Simulation summary

HSE06 run on NaNbO₂ (space group P6₃/mmc, #194) finished: calculated direct gap E_g^dir = 2.41 eV
HSE06 run on BaAgP₇ (space group P2₁/m, #11) finished: calculated direct gap E_g^dir = 1.91 eV
HSE06 run on NaBaH₃ (space group Pnma, #62) finished: calculated direct gap E_g^dir = 3.54 eV
HSE06 run on Ba₂MgBi₂ (space group Ibam, #72) finished: calculated direct gap E_g^dir = 1.06 eV
HSE06 run on Cs₂LiScBr₆ (space group R3̄m, #166) finished: calculated direct gap E_g^dir = 4.43 eV
HSE06 run on LiYS2 (space group R-3m) finished: calculated direct gap E_g^dir = 3.98 eV
r2SCAN+rVV10 run on KCl₃ (space group Pnma, #62) finished: calculated direct gap E_g^dir = 2.97 eV
HSE06 run on LaAuO2 (space group R-3m) finished: calculated direct gap E_g^dir = 3.83 eV
HSE06 run on Be₂PoTe (space group P3m1, #156) finished: calculated direct gap E_g^dir = 2.77 eV
r2SCAN run on NpO3 (space group Pnma) finished: calculated direct gap E_g^dir = 1.60 eV
r2SCAN run on K₂BeO₂ (space group P2₁/c, #14) finished: calculated direct gap E_g^dir = 3.57 eV
HSE06+D3 run on CuAlSiSe4 (space group I222) finished: calculated direct gap E_g^dir = 2.12 eV, crystal density = 4.81 g/cm^3, energy above the lowest-energy combination of other phases = 115 meV atom⁻¹; vs measured: CuAlSiSe4 (tetragonal): density = 4.23 g/cm³
HSE06 run on tetragonal BiOCl finished: calculated direct gap E_g^dir = 4.08 eV; vs measured: smallest direct gap = 3.5 eV (298 K, optical absorption)
HSE06 run on Cs₃BiCl₆ (space group P2₁/c, #14) finished: calculated direct gap E_g^dir = 5.10 eV
HSE06+D3 run on ordered GaSe₀.₅S₀.₅ (space group R3m, #160) finished: calculated direct gap E_g^dir = 2.19 eV, crystal density = 4.67 g/cm^3, energy above the lowest-energy combination of other phases = 10 meV atom⁻¹
HSE06 run on KNdTe₂ (space group R3̄m, #166) (remark: 4f levels left out) finished: calculated direct gap E_g^dir = 2.68 eV
HSE06 run on RbPbBr3 (space group R-3) finished: calculated direct gap E_g^dir = 4.40 eV
HSE06 run on Cs₂LiCoH₆ (space group P3̄m1, #164) finished: calculated direct gap E_g^dir = 4.45 eV
HSE06 run on Ba2HfTiO6 (space group Fm-3m) finished: calculated direct gap E_g^dir = 3.99 eV
HSE06 run on La₂ZrS₅ (space group Pnma, #62) finished: calculated direct gap E_g^dir = 1.87 eV
r2SCAN run on BaPb3ZnF10 (space group Cm) finished: calculated direct gap E_g^dir = 4.77 eV
HSE06 run on CoAl₃O₆ (space group P2, #3) finished: calculated direct gap E_g^dir = 4.45 eV
HSE06 run on TlZn₂Ga₃S₈ (space group P4̄, #81) finished: calculated direct gap E_g^dir = 2.64 eV
r2SCAN+D4 run on CuXeI (space group P4/nmm, #129) finished: calculated direct gap E_g^dir = 2.71 eV
HSE06 run on CsBaBr₃ (space group Pnma, #62) finished: calculated direct gap E_g^dir = 5.88 eV
HSE06 run on alpha-Rh₂O₃ finished: calculated direct gap E_g^dir = 2.71 eV; vs measured: Rh2O3 (III, Pbca): band gap = 1.2 eV
HSE06 run on K₃Cu₃Se₂S (space group Cmcm, #63) finished: calculated direct gap E_g^dir = 2.64 eV
r2SCAN+U run on FeIn(BO₃)₂ (space group R3̄, #148) finished: calculated direct gap E_g^dir = 2.63 eV
r2SCAN+rVV10 run on Mg₂PoTe (space group R3̄m, #166) finished: calculated direct gap E_g^dir = 1.22 eV
HSE06 run on ZrNCl (space group P4/nmm, #129) finished: calculated direct gap E_g^dir = 3.12 eV; vs measured: ZrNCl (R-3m): smallest direct gap = 3.4 eV (at an unstated temperature, by optical absorption)
HSE06 run on KZnP (space group P2₁3, #198) finished: calculated direct gap E_g^dir = 2.28 eV
HSE06+D3 run on Rb₄Li₂BiSb (space group Pmma, #51) finished: calculated direct gap E_g^dir = 0.96 eV, crystal density = 4.04 g/cm^3, energy above the lowest-energy combination of other phases = 86 meV atom⁻¹